At the r2SCAN meta-GGA level, Sc₅Ag₄Zn (#123) shows a lattice constant a of 3.380 angstrom, a lattice parameter c of 17.18 angstrom, a ρ of 6.105 g/cc, a mean nearest-neighbour distance of 2.934 angstrom, a min. Zn–1NN distance of 2.889 angstrom and a largest Zn–ligand distance in the first coordination shell of 2.889 angstrom.
According to vdW-DF2, GaIn₄As₂Sb₃ (#119) (+1% uniaxial strain along [100]) has an E_strain of 0.331 meV atom⁻¹ and a uniaxial stress (tension positive) of 0.375 GPa.
According to MACE-MPA-0 (machine-learned potential), CsPbInCl₆ (#149) has a frequency of the lowest Γ-point optical mode (negative values denote imaginary frequencies) of 28.24 1/cm.
According to DFT (PBEsol), La₂Cd₆SiGe (#38) has a formation enthalpy of -0.38 eV atom⁻¹.
At the r2SCAN meta-GGA level, Hf2CoNiSi4 (Pm) shows a DOS near E_F (about ±0.2 eV) of 0.315 states/eV per atom.
According to r2SCAN meta-GGA, rock-salt niobium monocarbide (#225) has a volume of 11.2 Å^3/atom. As measured, it has a volume of 11.16 Å³/atom (diffraction).
According to DFT (PBEsol), an ultrathin sheet of Ge₂Bi₂Se₅ (+1% biaxial strain in its plane) has a directional harmonic mean hole mass ⟨1/m_h*⟩⁻¹ of 0.776 m₀, an E_strain of 1.326 meV atom⁻¹ and a mean in-plane stress (σ_xx + σ_yy)/2 (negative in compression) of 1.540 N/m.
According to DFT (PBEsol), Hf₆RhGa₂ (#189) has a formation enthalpy of -0.49 eV atom⁻¹.
At the DFT (PBEsol) level, TiScBr₆ (#148) shows a frequency of the lowest Γ-point optical mode (negative values denote imaginary frequencies) of 61.60 1/cm.
According to r2SCAN meta-GGA, Fe₃Pd₄Si (#139) (remark: not the ground state; doubtful: the cells may be in different spin or electronic states, so their differences needn't come from the stated change) has a DOS spin polarization near E_F of 3.41 %.
At the r2SCAN meta-GGA level, MgSiO3 (Pbca) (+1.5% shear strain between [010] and [001]) shows an E_strain of 0.597 meV atom⁻¹ and a shear stress component of 1.228 GPa.
According to r2SCAN meta-GGA, TiCo3Al2 (P4/mmm) (remark: doubtful) has an elastic constant C44 of 125.0 GPa, an atomic orbital magnetic moment (most magnetic element) of 0.019 μB, a Hill-averaged Poisson ratio of 0.261, a polycrystalline longitudinal elastic wave velocity v_l of 6.991 km/s, an aggregate shear-wave velocity V_S of 3.977 km/s and a Θ_D (elastic) of 574.9 K.
According to r2SCAN+rVV10, CoOBr (#59) has a formation enthalpy of -0.98 eV atom⁻¹.
At the DFT (PBEsol) level, UFe₄C₄ (#87) shows a formation enthalpy of -0.08 eV atom⁻¹.
At the r2SCAN meta-GGA level, GdRhGa (#12) shows a net magnetic moment μ of 2.37 μ_B/atom.
According to r2SCAN+D3(BJ), Pd₃SeS₅ (#146) (-1% biaxial strain in the (0001) plane) has a DOS near E_F (about ±0.2 eV) of 0.270 states/eV per atom, an E_strain of 1.832 meV atom⁻¹ and an average of the two in-plane principal stresses (tension taken as positive) of -1.760 GPa.
At the HSE06 hybrid DFT level, Ni₂AgCu₅ (#12) (+2% biaxial strain in the (010) plane, other dimensions held) shows a net magnetic moment μ of 0.19 μ_B/atom.
According to HSEsol, Ti₅Ir₆Cu (#71) has a DOS near E_F (about ±0.4 eV) of 0.386 states/eV per atom.
According to r2SCAN+D3(BJ), TaW₄S₉Te (#160) has a volume of 18.8 Å^3/atom.
According to r2SCAN meta-GGA, ordered ZnSe₀.₁₂₅Te₀.₈₇₅ (#25) has a formation enthalpy of -0.59 eV atom⁻¹.
According to SevenNet-l3i5+D3(BJ) (machine-learned potential), C₈H₁₈N₂Te₄ (#12) (remark: doubtful: it relaxed to a cell whose proportions differ from the given one's by over 8%) has a volume of 12.3 Å^3/atom.
At the DFT (PBEsol) level, Nb₄InGaC₂ (#187) (-0.8% biaxial strain in the (0001) plane) shows a volume of 14.6 Å^3/atom.
According to HSE06+D3(BJ), Hf₂Pt₂S₆TeSe (#1) has a calculated direct band gap of 1.317 eV and a directional harmonic mean hole mass ⟨1/m_h*⟩⁻¹ of 0.611 m₀.
According to optPBE-vdW, alpha-lead dioxide (#60) (-1.6% uniaxial strain along [001]) has a volume of 14.4 Å^3/atom. Measurements on unstrained PbO2 (Pbcn) find a volume of 13.49 Å³/atom (diffraction).
At the r2SCAN meta-GGA level, AgNa₂Cl₃ (#164) (on the lattice of KNa2Cl3) shows a calculated band gap of 3.23 eV.
According to HSE06 hybrid DFT, Y2O2Te (I4/mmm) (+2% biaxial strain in the (110) plane, other dimensions held) (remark: doubtful) has an electron effective mass m* of 1.27 m₀.
According to MACE-MPA-0 (machine-learned potential), MnNi₅ (#12) has a formation enthalpy of -0.04 eV atom⁻¹.
According to r2SCAN+D3(BJ), tin ditelluride (#14) has a mean Sn-site bond distance (CN = 4) of 2.782 angstrom.
According to r2SCAN meta-GGA, Nb₂Mn₃Al (#123) has a formation enthalpy of -0.07 eV atom⁻¹.
According to HSE06 hybrid DFT, Ga₂B₂P₃Sb (#160) (+1.5% biaxial strain in the (0001) plane) has a volume of 17.9 Å^3/atom.
According to SevenNet-l3i5 (machine-learned potential), Pd₅CuP (#123) has an elastic constant C44 of 40.40 GPa, a Hill-averaged Poisson ratio of 0.347, a polycrystalline longitudinal elastic wave velocity v_l of 4.602 km/s, an aggregate shear-wave velocity V_S of 2.226 km/s and a Θ_D (elastic) of 301.7 K.
According to DFT (PBEsol), sodium lanthanum titanate (#123) has a volume of 11.6 Å^3/atom.